First-principles data

DFT (LDA) run on Sc₃GeSe₂ in Immm, orthorhombic finished: formation enthalpy = -1.5 eV/atom
vdW-DF3-opt1 run on Au2Zn in C2/m finished: cell volume per atom = 16 Å³ per atom
SCAN run on Ta3AlC2 in P63/mmc, at 16 GPa finished: mean density of states in a window of roughly ±0.4 eV centred on EF = 0.145 states/eV per atom
r2SCANh run on calcium tantalum oxide CaTa₂O₆ in P4/mmm, tetragonal finished: theoretical electronic band gap = 3.4 eV; vs expt.: CaTa2O6 (phase not stated): band gap = 4.0 eV
HSE06+BSE run on cubic SrTiO3 in Pm-3m finished: index of refraction n at a wavelength of 589 nm accounting for electron-hole attraction = 2.521; vs expt.: refractive index = 2.41 (visible light)
PET-OMat-S (machine-learned potential) run on barium strontium calcium sulfide BaSr₂CaS₄ in P2/m, monoclinic finished: cell volume per atom = 28 Å³ per atom
DFT (PBEsol) run on CrNi5 in F-43m (remark: not the ground state) finished: cell volume per atom = 11 Å³ per atom
MS2 run on Pt in Cmcm, orthorhombic finished: cell volume per atom = 15 Å³ per atom; vs expt.: Pt (Fm-3m): volume = 15.08 Å³/atom (diffraction)
HISS run on CN in Pnnm finished: theoretical electronic band gap = 6.1 eV
DFT (r2SCAN) run on intermetallic Y₃AuZn₂ in P-3m1, trigonal finished: formation enthalpy = -0.6 eV/atom
HLE16 run on silver cadmium indium sulfide AgCd₂InS₄ in I-42m, tetragonal, -3% (001) biaxial strain finished: average electronic part of the relative permittivity = 4.569, static refractive index n(0) averaged over directions = 2.138
r2SCAN+D3(BJ)-ATM run on scandium gallium nitride Sc₅GaN₆ in Cm, monoclinic (remark: doubtful) finished: electron effective mass m* = 0.94 m0
rev-vdW-DF2 run on indium telluride In₃Te₄ in R-3m, rhombohedral, uniaxial [1-100] strain of +1.5%, laterally clamped finished: mean density of states in a window of roughly ±0.2 eV centred on EF = 0.227 states/eV per atom
optB88-vdW run on intermetallic YTi₂Ir₂ in Fmmm, orthorhombic finished: mean density of states in a window of roughly ±0.4 eV centred on EF = 0.890 states/eV per atom
DFT (PBEsol) run on Mg₃Zn₃SSe₂Te₃ in Pm, monoclinic finished: K0 = 49 GPa
PET-OMat-S+D3(BJ) (machine-learned potential) run on cadmium lead tin sulfide Cd₂Pb₂SnS₅ in R3m, rhombohedral finished: formation enthalpy = -0.6 eV/atom
DFT (r2SCAN) run on intermetallic CuIn₂SnBi in P3m1, trigonal, same cell size and shape as AuIn₂SnBi (remark: without LO-TO splitting) finished: ω_max(Γ) = 136 cm-1
r2SCAN+rVV10 run on GeBrI in C2/m, monoclinic finished: cell volume per atom = 33 Å³ per atom
hybrid DFT (HSE06) run on rubidium gold iodide Rb₂AuI in R-3m, rhombohedral finished: cell volume per atom = 49 Å³ per atom
DFT (PBEsol) run on MgGaScSe2Te2 in C2, on the lattice of MgGaAlSe2Te2 finished: static dielectric constant = 12
PBE0@PBE run on Ba₂NCl in R-3m, rhombohedral finished: theoretical electronic band gap = 2.7 eV
DFT (PBEsol) run on La₆AsPSe₄ in C2/m, monoclinic finished: cell volume per atom = 27 Å³ per atom
DFT (r2SCAN) run on intermetallic Ti₄TaV₃Mn₂ in Amm2, orthorhombic finished: longest V bond length in the first coordination shell = 3.298 Å
vdW-DF2 run on intermetallic Ti₂W in I4/mmm, tetragonal, -1.5% (001) biaxial strain finished: mean density of states in a window of roughly ±0.2 eV centred on EF = 1.826 states/eV per atom, average Fermi velocity = 2.596 10⁵ m/s, total energy per atom referenced to zero strain = 4.377 meV per atom, mean in-plane normal stress in the tension-positive convention = -2.782 GPa
GFN1-xTB (tight binding) run on B₂AsN in P-4m2, tetragonal, external pressure of 4 GPa finished: min. optical phonon freq. at Γ (imag. as negative) = 312.7 cm-1
DFT (r2SCAN) run on K3Br2Cl in Cmcm (remark: without LO-TO splitting) finished: ω_max(Γ) = 162 cm-1
TM run on Ba₂CaSiO₅ in P-42m, tetragonal (remark: doubtful: the cell and its end members may not have kept one structure) finished: energy of mixing ΔE_mix (reference states: Ba₃SiO₅ and Ca₃SiO₅, both in space group P-43m) = 52.38 meV per atom
DFT (LDA) run on WCl3 in R-3c (remark: doubtful: a missing or small moment may come from starting with too little spin, or none; without LO-TO splitting) finished: ω_max(Γ) = 399 cm-1
DFT (PBEsol) run on intermetallic In₆Bi₃Pt in Cm, monoclinic finished: formation enthalpy = -0.1 eV/atom
DFT (PBEsol) run on Sc5Al3N8 in Immm (remark: without LO-TO splitting) finished: ω_max(Γ) = 691 cm-1
DFT (r2SCAN) run on cesium lead bromide CsPbBr₃ in I4/mcm, tetragonal finished: cell volume per atom = 41 Å³ per atom; vs expt.: CsPbBr3 (Pnma): volume = 39.66 Å³/atom (293 K, diffraction)
PET-OMat-S (machine-learned potential) run on intermetallic Co₄GaAlSn₂ in Pmmm, orthorhombic finished: polycrystalline shear wave velocity = 2.480 km/s, ΘD (elastic) = 345.4 K